DFT results

We ran GGA-PBE on Fe4Ni(001) (space group I4/mmm, #139) (thickness t = 7.1 Å) and found that its magnetization M is 2.35 Bohr magnetons per atom.
When a (110) film of Co (about 9 Å thick) is calculated with LDA, the magnetization M is 1.65 Bohr magnetons per atom.
We ran GGA-PBEsol on CoFe(010) (space group Cmmm, #65) (thickness t = 8.0 Å) and found that its magnetization M is 2.21 Bohr magnetons per atom.
We ran GGA-PBEsol on FeCoNi(100) (space group I4mm, #107) (thickness t = 3.7 Å) and found that its magnetization M is 1.75 Bohr magnetons per atom.
When Mn3Co3SO5 (space group P31m, #157) is calculated with GGA-PBEsol (remark: not the ground state), the magnetization M is 1.50 Bohr magnetons per atom.
Experimentally, Fe3Ge (Pm-3m) has a saturation moment per atom of 1.65 μB (cubic). When L12 Fe3Ge is calculated with LDA, the magnetization M is 1.62 Bohr magnetons per atom.
When Fe2Co(001) (space group Fmmm, #69) (thickness t = 12.1 Å) is calculated with PW91, the magnetization M is 2.34 Bohr magnetons per atom.
When a sheet of Cr2I2ClBr3 is calculated with HSE, the magnetization M is 0.75 Bohr magnetons per atom.
In experiments on Mn2Sb (P4/nmm), the net moment is 0.58 μB/atom (roughly, on a bulk sample). We ran GGA-PBEsol on Mn2Sb (space group P4/nmm, #129) (remark: not the ground state) and found that its magnetization M is 1.62 Bohr magnetons per atom.
We ran r²SCAN on a (0001) film of Mg3Au (about 8 Å thick, with manganese in place of the outermost magnesium) and found that its magnetization M is 1.08 Bohr magnetons per atom.
We ran LDA on the (11-20) surface of MgNiO2 (space group R-3m) (7.5 Å film) and found that its magnetization M is 0.40 Bohr magnetons per atom.
We ran r2SCAN+rVV10 on CoAs (space group Pnma, #62) and found that its magnetization M is 0.16 Bohr magnetons per atom.
When a (111) film of Ni3Ga (ca. 8 Å thick) is calculated with RPBE, the magnetization M is 0.21 Bohr magnetons per atom.
We ran GGA-PBE on CrFe2Al(110) (space group Fm-3m, #225) (thickness t = 7.9 Å) (remark: doubtful) and found that its magnetization M is 0.20 Bohr magnetons per atom.
When orthorhombic YNiO3 is calculated with HSE, the magnetization M is 0.20 Bohr magnetons per atom.
When LaMn2Si2(101) (space group I4/mmm, #139) (thickness t = 7.5 Å) is calculated with GGA-PBE, the magnetization M is 0.91 Bohr magnetons per atom.
We ran GGA-PBE on Fe4Co (space group I4/m) and found that its magnetization M is 2.35 Bohr magnetons per atom.
We ran GGA-PBE on CoPd(100) (space group C2/m, #12) (thickness t = 4.4 Å) and found that its magnetization M is 1.17 Bohr magnetons per atom.
We ran LDA on RuCo2 (space group P-3m1) and found that its magnetization M is 0.84 Bohr magnetons per atom.
We ran GGA-PBEsol on Fe3Ni3Au2 (space group P2/m, #10) and found that its magnetization M is 1.25 Bohr magnetons per atom.
When Co3NiSi2 (space group Pm, #6) is calculated with r²SCAN, the magnetization M is 0.38 Bohr magnetons per atom.
We ran LDA on MnZnTe2(001) (space group Pnnm, #58) (thickness t = 4.2 Å) and found that its magnetization M is 1.19 Bohr magnetons per atom.
We ran LDA on a (111) film of Ni (ca. 14 Å thick) and found that its magnetization M is 0.58 Bohr magnetons per atom.
We ran GGA-PBE on a (10-10) film of Ru (about 12 Å thick, with cobalt in place of the outermost ruthenium) and found that its magnetization M is 0.32 Bohr magnetons per atom.